InGaSbAs (P3m1) by LDA => volume 28 Å³/atom
GeSi5 (I-4m2) by GFN1-xTB (tight binding) => volume 22 Å³/atom
WTeSe, sheet, +2.25% biaxial strain in its plane by HSE03 => electron affinity 3.6 eV
Ga$_3$InSe$_2$S$_2$ (No. 156), biaxial ε$_∥$ = +2.4%, (0001) plane by PBE+D3(BJ) => theoretical smallest direct gap 0.464 eV
In2AlN2Sb (P3m1) by r2SCAN => density of states within about 0.2 eV of the Fermi level 0.189 states/eV per atom
Ta6V4Au5 (P42/mnm) by PBE => volume 17 Å³/atom
Cd$_2$Ca (No. 191) by PBEsol => volume 25 Å³/atom
Zr$_2$Hf$_3$C$_2$N$_3$ (No. 160), biaxial ε$_∥$ = -1.6%, (0001) plane by PW91 => density of states within about 0.2 eV of the Fermi level 0.235 states/eV per atom, energy relative to the unstrained cell 10.32 meV/atom, mean in-plane stress, positive in tension -8.515 GPa
Fe2Co3Pt (Cmmm), -1.6% biaxial strain in the (100) plane by PBEsol => longest distance from Pt to its first shell of neighbours 2.847 Å, strain normal to the (100) plane 1.076 %
VMo$_2$WS$_8$ (No. 25) by LDA => energy of formation -1.1 eV/atom
Sn$_2$CuAu (No. 187), -3% uniaxial strain parallel to [1-100] by PBEsol => volume 20 Å³/atom
ZrHfO$_4$ (No. 4), biaxial ε$_∥$ = +2.4%, (010) plane by PBEsol => energy relative to the unstrained cell 10.70 meV/atom, mean in-plane stress, positive in tension 6.811 GPa
Sn$_2$GeSi$_3$N$_8$ (No. 6), -2.4% uniaxial strain parallel to [001] by r2SCAN => theoretical band gap 2.2 eV
Ag2Se (Cmcm), started as Cmcm by LDA => volume 21 Å³/atom; vs experiment: Ag2Se (P212121): volume 19.86 Å³/atom (290 K, diffraction)
InAlBN3 (P3m1) by PBE => volume 11 Å³/atom
Ta$_2$SrLi$_2$O$_7$ (No. 139) by LDA (remark: doubtful: it includes the strain energy of another functional's geometry) => energy of formation -3.2 eV/atom